Task: estimate the r²SCAN+rVV10 result for Ti2Pd3AlCl2 (I-4m2) (remark: doubtful: it includes the strain energy of another functional's geometry).
Answer: E_f -0.8 eV/atom

Q: What does PET-OMat-S (machine-learned potential) give for Fe5Co2Pt2Pd (P4/mmm)?
A: The volume per atom is 13 Å^3/atom.

Q: What does r²SCAN+rVV10 give for BN (P-6m2) (+1% biaxial strain in the (0001) plane)?
A: The strain energy Es is 5.838 meV atom⁻¹ and the mean in-plane normal stress in the tension-positive convention is 10.88 GPa.

Experiment gives unstrained AgCl (Fm-3m) a highest zone-centre phonon of 105 cm⁻¹ (290 K, far-infrared reflection).
Task: estimate the r2SCAN result for rock-salt silver chloride (Fm-3m) (using the NaCl cell parameters) (remark: without LO-TO splitting).
Answer: highest Γ-point phonon frequency 106 1/cm

Task: estimate the vdW-DF result for MoCrSi2 (P21).
Answer: mean density of states in a window of roughly ±0.2 eV centred on EF 0.958 states/eV per atom

Q: What does LAK give for KMoIn2F6 (Fm-3m)?
A: The total magnetic moment per atom is 0.3 μB per atom.

Q: What does GW (G₀W₀@PBE) give for LiScBr4 (Cmmm)?
A: The calculated bandgap energy is 4.6 eV.

Q: What does SCAN give for Ta2N (I41/amd)?
A: The mean density of states in a window of roughly ±0.2 eV centred on EF is 0.355 states/eV per atom.